We ran DFT-LDA on WZ InP and found that its mean atomic volume is 24.6 Å^3/atom. Experiment gives InP (F-43m) a volume of 25.03 Å³/atom (diffraction).

When Y2Sc3InP6 in Cm is calculated with DFT (PBE), the electronic density of states near the Fermi level (within about 0.4 eV) is 0.173 states/eV per atom.

When orthorhombic TiZrSr2O6 in Pmm2, No. 25 is calculated with r2SCAN meta-GGA (remark: doubtful), the ΔH_f is -3.53 eV/atom.

We ran DFT (PBE) on rhombohedral In7P5As2 in R3m, No. 160 (+1.5% equibiaxial strain in (0001)) and found that its a-axis lattice constant is 4.324 Å, its lattice parameter c is 72.44 Å, its density is 4.706 g/cm^3, its average distance from each atom to its closest neighbor is 2.605 Å, its minimum first-shell distance around As is 2.660 Å and its d_max from As to its first coordination shell is 2.677 Å.

We ran vdW-DF2 on tetragonal SnZnO2 in P4mm, No. 99 and found that its mean atomic volume is 18.3 Å^3/atom.

When orthorhombic FeTeS in Pmn2_1, No. 31 (under +4.5% shear between [001] and [100]) is calculated with HSE06 hybrid DFT, the calculated lowest direct bandgap is 1.401 eV.

When tetragonal NiFe2 in I4/mmm, No. 139 is calculated with r2SCAN meta-GGA, the calculated band-gap energy is 0.00 eV.

When fcc Ir is calculated with r2SCAN meta-GGA, the electronic density of states near the Fermi level (within about 0.2 eV) is 0.903 states/eV per atom, the mean carrier speed at the Fermi energy is 7.982 10⁵ m/s, the Voigt–Reuss–Hill shear modulus is 239.3 GPa, the polycrystalline Young's modulus (Hill) is 593.0 GPa, the elastic stiffness constant C11 is 635.5 GPa and the elastic stiffness constant C12 is 249.7 GPa. When it is measured, the shear modulus is 200 GPa, the Young's modulus is 528 GPa, the C11 is 580 GPa (fcc, 298 K) and the C12 is 242 GPa (single crystal, 300 K).